DFT results

r2SCAN+rVV10 predicts that Y2SiTe (R-3m) (remark: without scattering by electrons; metallic, and in good metals electrons carry most of the heat; the lattice part leaves out scattering by electrons, so may be too high) has a lattice thermal conductivity along the a axis at 300 K from the Boltzmann transport equation with r2SCAN of 14.68 W m-1 K-1, a b-axis lattice thermal conductivity at 300 K from the Boltzmann transport equation with r2SCAN of 14.68 W m-1 K-1, a c-axis lattice thermal conductivity at 300 K from the Boltzmann transport equation with r2SCAN of 15.92 W m-1 K-1, an isotope-pure κ_ph at T = 300 K, averaged over directions (BTE, r2SCAN) of 15.99 W m-1 K-1 and a lattice thermal conductivity along the most conductive direction at 300 K (BTE, r2SCAN) of 15.92 W m-1 K-1.
DFT-r2SCAN predicts that Ca4CdSe5 (R3m) has a modulus of elasticity in shear of 7 GPa and a Young's modulus of elasticity of 18 GPa.
DFT-r2SCAN predicts that NiAs-type titanium monoantimonide(11-23) (P63/mmc) has an E_surf of 1.2 J/m².
r2SCAN+rVV10 gives Sr2NbO4 (I4/mmm) a formation energy of -3.1 eV per atom.
DFT-HSE06 predicts that Mg3SbN (Pm-3m) has a HSE06 BTE lattice thermal conductivity κ_L in the best-conducting direction at 300 K of 8.85 W m-1 K-1.
phonons alone in r2SCAN, at 300 K gives HfVB4 (P6/mmm) an electronic mean free path ℓ at T = 300 K calculated with r²SCAN of 11.5 nm.
DFT-r2SCAN gives the (111) surface of Hf2IrGe (P21/m) an E_surf of 1.5 J/m².
HSE06, on the structure from r2SCAN, of the electrons alone, at long wavelengths gives calcium-ferrite-type CaGa2O4 a Δn (HSE06) of 0.037 and a refractive index from the HSE06 hybrid functional of 1.950. As measured, CaGa2O4 (phase not stated) has a refractive index of 1.778 (at 589 nm, greatest principal value).
Boltzmann equation in PET-MAD, on a structure that the potential relaxed and DFT didn't predicts that MgSn(BO3)2 (R-3) (temperature: 300) has a wave-like tunneling fraction of κ_L at 300 K from the Boltzmann transport equation with a machine learning potential of 2.00 %, a MLIP-BTE ratio of four-phonon to total scattering for heat-conducting modes at T = 300 K of 3.1 %, a phonon mean free path at 50% cumulative lattice thermal conductivity at 300 K (BTE, machine-learning potential) of 49.3 nm, a BTE-calculated a-axis lattice thermal conductivity κ_L at T = 300 K using a machine learning potential (MLP) of 14.92 W m-1 K-1, a MLIP-based phonon thermal conductivity in the b direction at 300 K from Boltzmann transport theory of 14.92 W m-1 K-1 and a c-axis lattice thermal conductivity at 300 K from the Boltzmann transport equation with a machine-learned potential of 10.90 W m-1 K-1.
DFT-r2SCAN gives Ti2GaN MAX phase a formation energy of -1.3 eV per atom.
DFT-r2SCAN predicts that TbCuSb2 (P4/nmm) has an atomic volume of 23 Å³/atom. In experiments on TbCuSb2 (P4/nmm), the volume is 22.33 Å³/atom (diffraction).
DFT-r2SCAN predicts that the (100) surface of rock-salt TiC (Fm-3m) has an E_surf of 1.8 J/m². As measured, TiC (Fm-3m) has a mean surface energy of 1.19 J/m² (face).